First-principles data

BaSr2V2O8 (R-3m) by PBE+U => net moment 0.00 μB/atom
Gd2Ni12P7 (P-6) by PBE+U => net moment 0.00 μB/atom
FeCl₂ (R3̄m), (0001) biaxial strain, ε = -0.75% by vdW-DF2 => net moment 1.33 μB/atom; vs experimental value: unstrained FeCl2 (R-3m): saturation moment per atom = 1.467 μB (single crystal, in a saturating field, 4.2 K, saturation magnetisation above the metamagnetic transition)
AuBe5-type ZrNi5 (F-43m), +2.4% biaxial strain in the (111) plane by PBE => net moment 0.11 μB/atom
MnNa₅SO₂ (P4/mmm) by PBE => net moment 0.44 μB/atom
NiCaSb (I4₁md) by PBE => net moment 0.00 μB/atom
CoCd₂Ge₂O₇ (P4̄2₁m) by r2SCAN => net moment 0.00 μB/atom
Ni₂Na₂KF₇ (I4/mmm) by PBE+U => net moment 0.00 μB/atom
In₂Cu₉Gd (P4/mbm) by PBE+U => net moment 0.00 μB/atom
Cr₃Cd₂O₈ (P1̄) by r2SCAN => net moment 0.00 μB/atom
CoRu (Pm3̄m) by PBE => net moment 0.84 μB/atom
K3Mn2ZnF9 (P4/mmm) by r2SCAN => net moment 0.00 μB/atom
spinel Cr₂MgO₄ by PBE (remark: not the ground state) => net moment 0.86 μB/atom
La2MnHfO6 (P4/mmm) by LAK => net moment 0.43 μB/atom
V₂Ti₃S₂Se₈ (P3m1), constrained to the Zr₃V₂S₂Se₈ lattice by LDA => net moment 0.14 μB/atom
tetragonal perovskite RuSrO₃ (I4/mcm), (001) biaxial strain, ε = -2.4% by PBE => net moment 0.36 μB/atom; vs experimental value: unstrained RuSrO3 (orthorhombic): saturation moment per atom = 0.28 μB (low temperature)
NiFe₂ (P3̄m1) by LDA => net moment 1.88 μB/atom
Ni₅PtFeMn (Immm) by r2SCAN => net moment 1.33 μB/atom
VTi₂HfO₈ (Cmmm), (010) biaxial strain, ε = -1.6% by LDA => net moment 0.08 μB/atom
FePtNi2 (R-3m) by r2SCAN => net moment 1.15 μB/atom
Ni₃LiRb₂F₁₂ (C2/m) by r2SCAN => net moment 0.06 μB/atom
FeSi (Fm3̄m) by TPSS (remark: not the ground state) => net moment 0.79 μB/atom; vs experimental value: FeSi (phase not stated): saturation moment per atom = 0.1 μB (5 K, disordered alloy, per Fe atom, magnetisation measurements)
MnCdS₂ (R3̄m), constrained to the CdMnSe₂ lattice by PBEsol => net moment 0.00 μB/atom
Cu₃CdO₄ (P3m1) by PBE+U => net moment 0.37 μB/atom
CaCu5-type Ni₅La (P6/mmm), (0001) biaxial strain, ε = +1% by r2SCAN => net moment 0.28 μB/atom
FeMg₃F₈ (Cmmm) by LDA => net moment 0.33 μB/atom
PdPtFe₂ (P4/mmm), AFM, alternating (100) planes by PBE => net moment 0.00 μB/atom
CrCsGeO₄ (Pna2₁) by r2SCAN => net moment 0.43 μB/atom
Cr3Te4 (C2/m), spins ferromagnetic by optB88-vdW => net moment 1.38 μB/atom; vs experimental value: Cr3Te4 (C2/m): saturation moment per atom = 0.857 μB (approximate, printed per Cr atom)
Co2PtNi (C2/m) by SCAN => net moment 1.20 μB/atom
Pt₇Co₆Fe (P4/mmm), (001) biaxial strain, ε = -1.5% by PBE => net moment 1.20 μB/atom
MnAsO2F2 (C2/c) by PBE+U => net moment 0.67 μB/atom